| formula | symmetry | experiment | method | remark | volume [Å³/atom] |
|---|---|---|---|---|---|
| n-decane (C10H22) | - | volume 7.93 Å³/atom (150 K, diffraction) | r2SCAN+D3(BJ) | - | 7.3 |
| WLi2NaF6 | R-3 | - | PBEsol | doubtful: a missing or small moment may come from starting with too little spin, or none | 12.1 |